DFT results

BiSe (space group Fm-3m) was studied in r²SCAN, where its calculated density equals 8.32 g/cc, its decomposition energy (negative if stable) equals 231 meV atom⁻¹, its atomisation energy per atom equals 2.53 eV/atom and its D(E_F) equals 0.76 per eV per atom. In the lab, BiSe (hexagonal, P-3m1) shows a density of 8.4 g/cm³.
ordered Sr0.5Ca0.5B6O4N4 (space group #7) was studied in HSE06, where its cell volume per atom equals 10 Å³/atom.
Within r²SCAN+rVV10, NaMgP7 (space group P213) is found to have a cell volume per atom of 20 Å³/atom.
Within r²SCAN, AlBe2F7 (space group #149) is found to have a G of 39 GPa and an elastic modulus of 95 GPa.
half-Heusler LuPdSb (space group F-43m) was studied in r²SCAN, where its bulk modulus equals 102 GPa.
Ag2ZnGeS4 (space group I-42m) was studied in HSE06, where its maximum phonon frequency ω_max at Γ (HSE06, no NAC) equals 384 cm^-1, its HSE06 integrated intensity of the strongest infrared band equals 732 km/mol per formula unit, its total IR intensity per unit volume (HSE06) equals 11.28 km/mol per Å³, its fraction of the total IR intensity in the strongest line (HSE06) equals 37 % and its strongest IR-active phonon frequency from the HSE06 hybrid functional equals 362 cm^-1.
Within G0W0@r²SCAN, with spin-orbit coupling where it matters, averaged at 300 K, over all directions, PdS2 (space group R-3m) is found to have an average electron effective mass (G0W0) of 0.48 m_0.
Within r²SCAN+U, NiBaK2O3 (space group #123) is found to have a formation energy per atom of -1.7 eV/atom.
SrCa7Sb8S16F8 (space group P1) was studied in r²SCAN+rVV10, where its bulk modulus equals 33 GPa.
BeOsSi (space group #43) was studied in r²SCAN, where its cell volume per atom equals 11 Å³/atom.
Within r²SCAN, quasi-harmonic to first order, Lu2ZrO5 (space group Cmcm) is found to have a direction-averaged linear expansion coefficient α_L(300 K) computed with the r2SCAN functional of 4.0 ppm/°C, a linear thermal expansivity α averaged from 300 K to 1000 K using the r2SCAN meta-GGA of 5.1 ppm/°C, a Grüneisen γ (300 K, r²SCAN) of 0.86, a r2SCAN thermal pressure coefficient at 300 K of 1.87 MPa/K, a linear thermal expansion coefficient along the a axis at 300 K (r2SCAN) of 4.0 ppm/°C and a linear thermal expansion coefficient along the b axis at 300 K (r2SCAN) of 3.0 ppm/°C.
Within r²SCAN, open-framework Si (Si24) is found to have a formation energy per atom of 0.1 eV/atom.
Within PBEsol, at 300 K with vibrations, beta-Lu2Si2O7 is found to have a finite-temperature volume V at 300 K (DFT-PBEsol, vibrations included) of 12.58 Å³/atom. In the lab, it shows a volume of 12.51 Å³/atom (293 K, diffraction).
The (112) surface of LiUCo2B8 (space group Pmc21) was studied in r²SCAN, where its γ_surf equals 2.2 J m-2.
TaCsBr6 (14-50) (space group #148) was studied in r²SCAN+rVV10, where its γ_surf equals 0.2 J m-2.
Within r²SCAN, RhScO3 (space group #161) (temperature: 300, grain: 2) is found to have a phonon thermal conductivity along the c axis at 300 K from r2SCAN Boltzmann transport calculations of 29.59 W/mK.